DFT results

When tetragonal perovskite barium titanate is calculated with DFT-PBEsol, the a is 3.968 Å, the c is 4.070 Å, the ρ_calc is 6.045 g/cm^3 and the ⟨dNN⟩ is 2.089 Å. Experiment gives BaTiO3 (P4mm) a = 3.996, c = 4.032 Å (tetragonal perovskite, 300 K, powder XRD) and a density of 6.017 g/cm³ (theoretical (fully dense) density).

When a 2D sheet of ordered MoS1.5Te0.5 is calculated with DFT-r2SCAN, the electron affinity χ is 4.08 eV.

We ran DFT (LDA) on ordered AlTe0.5Se0.375S0.125 (space group P3m1) (-3.6% biaxial strain in the (0001) plane, other dimensions held) and found that its computed electronic band gap is 0.61 eV.

We ran DFT-PBE on CoNi3Al4 (space group Pm) and found that its enthalpy of formation is -0.51 eV per atom.

We ran DFT-PBEsol on HfGeO4 (space group P-421m) and found that its a is 4.614 Å, its c is 6.130 Å, its ρ_calc is 8.018 g/cm^3 and its ⟨dNN⟩ is 1.934 Å.

When In2GaYN4 (space group Pm) (at 6 GPa) is calculated with DFT-r2SCAN, the mh* (harmonic average over directions) is 1.752 m_0.

When Ta2NbCN2 (space group Cm) (Cm order with 56% unlike pairs) is calculated with optB88-vdW, the average DOS within approximately ±0.4 eV of the Fermi level is 0.241 states/eV per atom.

We ran DFT-PBEsol on a sheet of TiMoTe4 (+2% uniaxial strain along a shortest lattice vector) and found that its a is 3.344 Å, its b is 6.441 Å, its ⟨dNN⟩ is 2.729 Å, its vertical distance between the top and bottom atoms is 4.154 Å, its shortest Ti–neighbor distance in the first coordination shell is 2.724 Å and its longest center-to-vertex distance in the Ti coordination polyhedron is 3.344 Å.

We ran DFT-PBEsol on Sn3SeTe2 (space group P-3m1) and found that its minimum optical phonon frequency ω_min at the Γ point (imaginary modes negative) is 27.48 cm⁻¹.

We ran DFT-PBE on ordered Ga0.5Al0.5 (space group R-3m) and found that its shear sound speed (polycrystalline) is 1.553 km/s and its θD from the mean sound velocity is 202.3 K.

When Zn3SSe2 (space group I-4m2) is calculated with SevenNet-0 (machine-learned potential), the minimum optical phonon frequency ω_min at the Γ point (imaginary modes negative) is 70.76 cm⁻¹.

We ran vdW-DF-cx on hexagonal-diamond Ge (space group P63/mmc) and found that its elastic stiffness constant C44 is 31.02 GPa, its Poisson's ratio (Voigt–Reuss–Hill average) is 0.233, its Vickers hardness HV from an empirical formula is 6.051 GPa, its vL (polycrystal) is 4.777 km/s, its shear sound speed (polycrystalline) is 2.817 km/s and its θD from the mean sound velocity is 322.7 K. Measurements on Ge (Fd-3m) find a Poisson's ratio of 0.207 (isotropic average of measured elastic constants), a microindentation hardness of 800 kgf/mm² (single crystal) and a longitudinal speed of sound of 5400 m/s, or 5.4 km/s. Measurements on Ge (cubic, Fd-3m) find a transverse speed of sound of 3.207 km/s (0 K). Measurements on Ge (phase not stated) find a Debye temperature of 374 K (low-temperature value).